G0W0@r²SCAN, with r²SCAN's spin-orbit correction predicts that Ca6Ga2As2Se5 (space group R-3m) (light: sun, lifetime: 1, gap: G0W0, bands: semilocal) has a theoretical band gap in the cell of 1.32 eV.

HSE06, without spin-orbit coupling predicts that chalcopyrite MgSiP2 (space group I-42d) (light: sun, lifetime: 1, gap: HSE06, bands: semilocal) has a theoretical band gap in the cell of 2.00 eV. As measured, it has a band gap of 2.34 eV (chalcopyrite, UV-vis-NIR transmittance).

HSE06, with r²SCAN's spin-orbit correction gives PtAsP (space group P213) (light: sun, lifetime: 1, gap: HSE06, bands: semilocal) a theoretical band gap in the cell of 1.10 eV.